Calculated properties

DFT-PBEsol gives Na2ZrF6 (P-31m) an ε(0) of 6.1. As measured, CO2 (Pa-3) has a static permittivity of 2.12 (polycrystal, 96% dense, time-domain reflectometry). DFT-r2SCAN predicts that CO2 (P21/c) has an ε(0) of 6.2. DFT (LDA) gives KBaAs (No. 216) (remark: doubtful) an ε(0) of 10.2. DFT-PBEsol predicts that double perovskite LiLa₂NbO₆ has an ε(0) of 33.7. DFT-PBEsol predicts that InGa2Al3P6 (P3m1) (remark: doubtful) has an ε(0) of 11.7. DFT-r2SCAN predicts that La3NbO7 (Pnma) has an ε(0) of 31.8. DFT-PBEsol gives cesium monouranate (Cs₂UO₄) (No. 65) an ε(0) of 7.9. DFT-r2SCAN predicts that Ga₂AlAsP₂ (No. 20) has an ε(0) of 11.2. In experiments on unstrained HfO2 (monoclinic, P21/c), the static permittivity is 17. DFT-PBEsol predicts that monoclinic HfO2 (P21/c) (-2.25% biaxial strain in the (001) plane) has an ε(0) of 16.7. DFT-PBEsol gives InAlPAs (No. 25) (uniaxial strain ∥ [001]: +1.5%) (remark: doubtful) an ε(0) of 13.3. DFT-PBEsol predicts that LiIrS₂ (No. 164) has an ε(0) of 16.2. r2SCAN+D3(BJ) predicts that CaCdC₂O₆ (No. 148) has an ε(0) of 9.2.